With DFT (PBEsol), we obtain for CuSrO6I in No. 149 (-0.75% uniaxial strain along [1-100]) a largest on-site spin moment of 0.918 μB, an energy difference ΔE with respect to the unstrained lattice of 0.313 meV per atom and an axial stress under uniaxial loading (tensile positive) of -0.982 GPa.
With DFT-LDA, we obtain for 1T-SnS2 (+1.2% shear strain between [0001] and [11-20]) a calculated minimum vertical band gap of 1.697 eV. Experimentally, unstrained SnS2 (CdI2 type, P-3m1) has a smallest direct gap of 2.88 eV (single crystal, forbidden direct transitions, optical absorption).
With PET-OMat-S (machine-learned potential), we obtain for InCdZnPN4 in No. 7 a shear modulus (VRH average) of 65.50 GPa, a polycrystalline Young's modulus (Hill) of 170.2 GPa, a maximum phonon frequency at Γ (simulation cell) of 855.8 cm⁻¹, an excess enthalpy over a mechanical mixture of Pmn21 Zn2InPN4 and Pmn21 Cd2InPN4 of 9.224 meV per atom, a Hill-averaged Poisson ratio of 0.299 and a longitudinal sound velocity vl (polycrystalline) of 6.100 km/s.
With DFT (PBEsol), we obtain for ordered Sr0.5Ca0.5TiO3 in No. 26 a calculated energy gap of 2.35 eV.
Calculations on wurtzite InAs (-0.8% uniaxial strain along [0001]) with DFT (PBEsol) yield a wavenumber of the lowest-lying optical phonon at the Brillouin zone centre (negative if imaginary) of 37.15 cm⁻¹.
Calculations on AuKI2 in No. 194 with HSE06 hybrid DFT (remark: without LO-TO splitting) yield a highest Γ-point phonon frequency of 206 cm⁻¹.
Calculations on W2InCsO8 in No. 164 (-2% biaxial strain in the (10-10) plane) with SevenNet-l3i5 (machine-learned potential) yield a V/N of 21.4 Å³ per atom.
With r2SCAN meta-GGA, we obtain for rutile HfO2 in No. 136 (remark: without LO-TO splitting) a highest Γ-point phonon frequency of 813 cm⁻¹. Experimentally, HfO2 (P21/c) has a highest zone-centre phonon of 773 cm⁻¹ (Raman scattering).
With PET-MAD-S 1.6 (machine-learned potential), we obtain for CdSb2 in No. 164 (remark: without LO-TO splitting) a highest Γ-point phonon frequency of 144 cm⁻¹.
With r2SCAN meta-GGA, we obtain for Ta2BaO6 in No. 12 a wavenumber of the lowest-lying optical phonon at the Brillouin zone centre (negative if imaginary) of 79.55 cm⁻¹, a mean high-frequency relative permittivity of 3.658 and a mean long-wavelength refractive index of 1.913.
With r2SCAN meta-GGA, we obtain for Ca4Po3Te in No. 221 (+1.2% biaxial strain in the (001) plane) a wavenumber of the lowest-lying optical phonon at the Brillouin zone centre (negative if imaginary) of 42.86 cm⁻¹, a mean high-frequency relative permittivity of 6.494 and a mean long-wavelength refractive index of 2.548.
With DFT-LDA, we obtain for BiAl2SbTe4 in No. 10 (at 1 GPa) a density of states N(E) averaged over approximately EF ± 0.2 eV of 0.444 states/eV per atom.